DFT results

At the GW (G0W0@HSE06) level, HfZrPtS₆ (Cm, No. 8) (on the lattice of HfZrPtSe6) shows a calculated bandgap of 2.48 eV.

At the HSE level, SrLaRu₂Ge₂ (P4mm, No. 99) shows a calculated bandgap of 0.00 eV.

Experiment gives CdS0.6Te0.4 (alloy) an optical gap of 1.54 eV (film, direct allowed transition, Tauc plot). At the HSE level, ordered CdS₀.₆Te₀.₄ (I4̄m2, No. 119) (-2.25% uniaxial strain along [001], other dimensions held) shows a calculated bandgap of 1.43 eV.

At the HSE12s level, Sr₂GeSe₃ (P3̄m1, No. 164) (on the lattice of Sr2SnSe3) shows a calculated bandgap of 2.12 eV.

At the DFT-LDA level, Cu₃MoN₄ (Pmn2₁, No. 31) shows a calculated bandgap of 0.00 eV.

According to HSE, ordered AlP₀.₅As₀.₃₇₅Sb₀.₁₂₅ (P3m1, No. 156) (-2.25% uniaxial strain along [11-20]) has a calculated bandgap of 0.63 eV.

According to HSE, SrCu₂ (P6/mmm, No. 191) has a calculated bandgap of 0.00 eV.

According to HSE, LaYAuGe (Amm2) (on the lattice of LaYRhGe) has a calculated bandgap of 0.00 eV.

According to HSE, Cs₂RbRhCl₆ (Fm3̄m, No. 225) (+1.5% shear strain between [110] and [001]) has a calculated bandgap of 3.51 eV.

Experiment gives Cd0.25Zn0.75S (alloy, P63mc) a band gap of 3.2 eV (film, optical absorption). At the MS1 level, ordered Cd₀.₂₅Zn₀.₇₅S (Amm2, No. 38) (-0.8% biaxial strain in the (001) plane) shows a calculated bandgap of 2.14 eV.

At the SOGGA level, ordered Ti₀.₅Zr₀.₅Zn (Fm3̄m, No. 225) shows a calculated bandgap of 0.00 eV.

At the HSE level, ordered Hg₀.₇₅Zn₀.₂₅Se (R3m, No. 160) shows a calculated bandgap of 0.19 eV.

According to revTPSS, TiAl₂ (P6₃/mmc, No. 194) has a calculated bandgap of 0.00 eV.

At the r2SCAN+D3(BJ)-ATM level, CaIn₂S₃O (Cm, No. 8) shows a calculated bandgap of 2.03 eV.

According to HSE, BeHgS₂ (P4̄m2, No. 115) has a calculated bandgap of 2.12 eV.

According to r2SCAN+SOC, Ti3Ru3C2N4 (P3m1) has a calculated bandgap of 0.00 eV.

According to evGW@r2SCAN, Y2WN4 (Fddd) has a calculated bandgap of 2.26 eV.

According to DFT-LDA, Ti₃TeSe (Cmcm, No. 63) has a calculated bandgap of 0.00 eV.

At the HISS level, Pt4Ag (R-3m) shows a calculated bandgap of 0.00 eV.

At the HSE level, W2TiSiC4 (P3m1) (+1% biaxial strain in the (0001) plane) shows a calculated bandgap of 0.00 eV.

According to DFT-LDA, Mg3HgO4 (Pmm2) has a calculated bandgap of 0.00 eV.

According to DFT-LDA, Na₂LiAg₃C₆ (R32, No. 155) has a calculated bandgap of 1.96 eV.

According to optB88-vdW, YTa₃Al₈ (R3m, No. 160) has a calculated bandgap of 0.00 eV.

According to r²SCAN, ZnCd₂C₃N₆ (C2/m, No. 12) (at 16 GPa) has a calculated bandgap of 2.54 eV.

At the HSEsol+SOC level, TaNb₂VN₄ (Pmm2, No. 25) shows a calculated bandgap of 0.00 eV.

Measurements on SnSeS (alloy, P-3m1) find a band gap of 1.59 eV (nanostructure, diffuse reflectance). According to DFT-LDA, SnSeS (P2/m, No. 10) has a calculated bandgap of 0.66 eV.

As measured, unstrained Mo3Ru (A15, Pm-3n) has a band gap of 0 eV (a metal, no gap). At the HSE level, Mo3Ru (P4/mmm) (on the lattice of Ta3Ru) shows a calculated bandgap of 0.00 eV.

At the HSE level, ordered SnSe₀.₅S₁.₅ (R3̄m, No. 166) (-2.4% biaxial strain in the (0001) plane) shows a calculated bandgap of 1.55 eV.

At the SCAN+rVV10 level, SrLaN₄ (C2, No. 5) shows a calculated bandgap of 0.00 eV.

At the r²SCAN level, AgCa2Br5 (C2/c) shows a calculated bandgap of 2.76 eV.

According to r2SCAN0+SOC, BaScSe₂F (P4/mmm, No. 123) has a calculated bandgap of 2.68 eV.

According to PBEsol+U, NdScSi (I4/mmm, No. 139) has a calculated bandgap of 0.00 eV.